Computed values

Mo1 Si4 W1 (Cmmm), using the MoWGe$_{4}$ cell parameters | vdW-DF3-opt1 | density of states within about 0.2 eV of the Fermi level 0.131 states/eV per atom
Al1 Nb2 V3 (R-3m), +2.4% (11-20) biaxial strain | r²SCAN-L | density of states within about 0.2 eV of the Fermi level 1.063 states/eV per atom
Cr1 Mn2 Ni1 (Fm-3m) | DFT (PBEsol) (remark: doubtful) | density of states within about 0.2 eV of the Fermi level 1.125 states/eV per atom | mean Fermi velocity 1.985 10⁵ m/s | spin polarisation near the Fermi level -55.56 % | shear modulus (Hill average) 54.76 GPa | Young's modulus (Hill average) 149.2 GPa | elastic constant C11 199.9 GPa
Nb (Fddd) | DFT (PBEsol) | density of states within about 0.2 eV of the Fermi level 1.113 states/eV per atom | mean Fermi velocity 5.499 10⁵ m/s | energy relative to the bcc structure 155.5 meV/atom
Cr3Ir (Pm-3n) | DFT-LDA | density of states within about 0.2 eV of the Fermi level 1.491 states/eV per atom
AlB2-type magnesium diboride (P6/mmm) | PBEsol+SOC | density of states within about 0.2 eV of the Fermi level 0.233 states/eV per atom | mean Fermi velocity 8.503 10⁵ m/s
Cu2HgPbSe2Te2 (Fmm2) | r2SCAN meta-GGA | density of states within about 0.2 eV of the Fermi level 0.274 states/eV per atom
Ag3 Cd2 (Immm), uniaxial [001] strain of -1.5% | LDA (VWN) | density of states within about 0.2 eV of the Fermi level 0.278 states/eV per atom
Ga1 Pt2 Sr1 Zn1 (I-4m2) | DFT-LDA | density of states within about 0.2 eV of the Fermi level 0.421 states/eV per atom
ruthenium metal | DFT (PBEsol) | density of states within about 0.2 eV of the Fermi level 0.763 states/eV per atom | mean Fermi velocity 6.998 10⁵ m/s | shear modulus (Hill average) 214.8 GPa | Young's modulus (Hill average) 534.9 GPa | elastic constant C11 628.1 GPa | elastic constant C12 209.0 GPa [measured: shear modulus = 173 GPa (hcp), Young's modulus = 417 GPa (cph), C11 = 562.6 GPa (hcp), C12 = 187.2 GPa]
Nb1 Si2 Ta2 (P4/mbm) | MS-PBEl | density of states within about 0.2 eV of the Fermi level 0.587 states/eV per atom
hexagonal close-packed titanium, uniaxial [11-20] strain of -1% | HSE06 hybrid DFT | density of states within about 0.2 eV of the Fermi level 0.567 states/eV per atom | mean Fermi velocity 4.179 10⁵ m/s | energy relative to the unstrained cell 0.795 meV/atom | uniaxial stress, positive in tension -1.570 GPa
niobium subcarbide (P-3m1), uniaxial [0001] strain of -1.2% | HSE06 hybrid DFT | density of states within about 0.2 eV of the Fermi level 0.247 states/eV per atom | mean Fermi velocity 4.030 10⁵ m/s | energy relative to the unstrained cell 2.187 meV/atom | uniaxial stress, positive in tension -4.646 GPa
Fe2RuIn3 (P4/mmm) | HSEsol (remark: doubtful: the cell isn't fully relaxed) | density of states within about 0.2 eV of the Fermi level 0.338 states/eV per atom | spin polarisation near the Fermi level -41.18 % | largest spin moment on one atom 3.008 μB
HfZr2Ru3 (P4/mmm), -4.5% uniaxial strain along [001] | OFR2 | density of states within about 0.2 eV of the Fermi level 0.315 states/eV per atom | energy relative to the unstrained cell 38.10 meV/atom | uniaxial stress, positive in tension -15.99 GPa
Hf1 Lu3 Pd4 (Cm), +1.6% strain along [001], no Poisson relaxation | vdW-DF-cx | density of states within about 0.2 eV of the Fermi level 0.585 states/eV per atom